DFT results

When Li3N (P63/mmc) is measured, a = 3.562, c = 6.336 Å (293 K, powder X-ray diffraction). When Li3N (P6/mmm) is measured, the density is 1.28 g/cm³. When beta-Li3N is calculated with DFT (PBEsol), the theoretical density is 1.716 g/cc, the average distance from each atom to its closest neighbor is 2.042 Å, the unit-cell parameter a is 3.524 Å, the unit-cell edge length c is 6.270 Å and the average N-site bond length (11 nearest neighbors) is 2.185 Å.
When In3Au2AlSb6 (C222) is calculated with r2SCAN meta-GGA, the theoretical density is 6.458 g/cc, the average distance from each atom to its closest neighbor is 2.714 Å, the unit-cell parameter a is 6.566 Å, the lattice constant b is 19.18 Å, the unit-cell edge length c is 6.109 Å and the average Au-site bond length (4 nearest neighbors) is 2.673 Å.
We ran r2SCAN+rVV10 on Ti2CS2 (I4/mmm, #139) and found that its theoretical density is 3.222 g/cc, its average distance from each atom to its closest neighbor is 2.231 Å, its unit-cell parameter a is 4.050 Å, its unit-cell edge length c is 10.80 Å and its average Ti-site bond length (2 nearest neighbors) is 2.025 Å.
We ran DFT (PBEsol) on Hf3Zr2O4N (R3m) and found that its theoretical density is 11.38 g/cc, its average distance from each atom to its closest neighbor is 2.240 Å, its unit-cell parameter a is 3.161 Å and its average O-site bond length (6 nearest neighbors) is 2.280 Å.
We ran r2SCAN meta-GGA on ordered PbS0.5Se0.5 (R-3m, #166) and found that its theoretical density is 7.782 g/cc, its average distance from each atom to its closest neighbor is 3.019 Å, its unit-cell parameter a is 4.296 Å, its unit-cell edge length c is 21.04 Å and its average Pb-site bond length (6 nearest neighbors) is 3.038 Å.
When ordered MgSn0.5Si0.25Ge0.25O3 (R3, #146) is calculated with DFT (PBE), the theoretical density is 5.009 g/cc, the average distance from each atom to its closest neighbor is 1.935 Å, the unit-cell parameter a is 5.137 Å, the unit-cell edge length c is 27.30 Å and the average Mg-site bond length (3 nearest neighbors) is 2.043 Å.
We ran r2SCAN+D3(BJ) on SnSSe (P3m1, #156) (P3m1 ordered phase, 10% dissimilar pairs) and found that its theoretical density is 5.171 g/cc, its average distance from each atom to its closest neighbor is 2.638 Å, its unit-cell parameter a is 3.743 Å and its unit-cell edge length c is 30.41 Å.
We ran DFT (PBEsol) on HgSnNAs (R3m) and found that its theoretical density is 7.957 g/cc, its average distance from each atom to its closest neighbor is 2.342 Å, its unit-cell parameter a is 3.753 Å, its unit-cell edge length c is 20.96 Å and its mean first-shell distance at the Hg site is 2.268 Å.
We ran DFT (PBEsol) on In2AlAs3 (C2221, #20) and found that its theoretical density is 5.089 g/cc, its average distance from each atom to its closest neighbor is 2.520 Å, its unit-cell parameter a is 5.943 Å, its lattice constant b is 17.80 Å and its unit-cell edge length c is 5.940 Å.
Experiment gives Mg3Bi2 (P-3m1) a density of 5.945 g/cm³ (298 K) and a = 4.675, c = 7.416 Å (α (low-temperature), La2O3 type). When α-Mg3Bi2 (P-3m1) is calculated with DFT (PBEsol), the theoretical density is 5.920 g/cc, the average distance from each atom to its closest neighbor is 2.957 Å, the unit-cell parameter a is 4.658 Å, the unit-cell edge length c is 7.328 Å and the average Bi-site bond length (7 nearest neighbors) is 3.019 Å.
We ran DFT (PBEsol) on Al3PSb2 (P3m1) and found that its theoretical density is 3.774 g/cc, its average distance from each atom to its closest neighbor is 2.513 Å, its unit-cell parameter a is 4.187 Å, its unit-cell edge length c is 10.30 Å and its average Al-site bond length (4 nearest neighbors) is 2.571 Å.
We ran DFT (PBE) on In3Sb2As (I-4m2, #119) and found that its theoretical density is 5.374 g/cc, its average distance from each atom to its closest neighbor is 2.790 Å, its unit-cell parameter a is 4.595 Å, its unit-cell edge length c is 19.40 Å and its average Sb-site bond length (4 nearest neighbors) is 2.851 Å.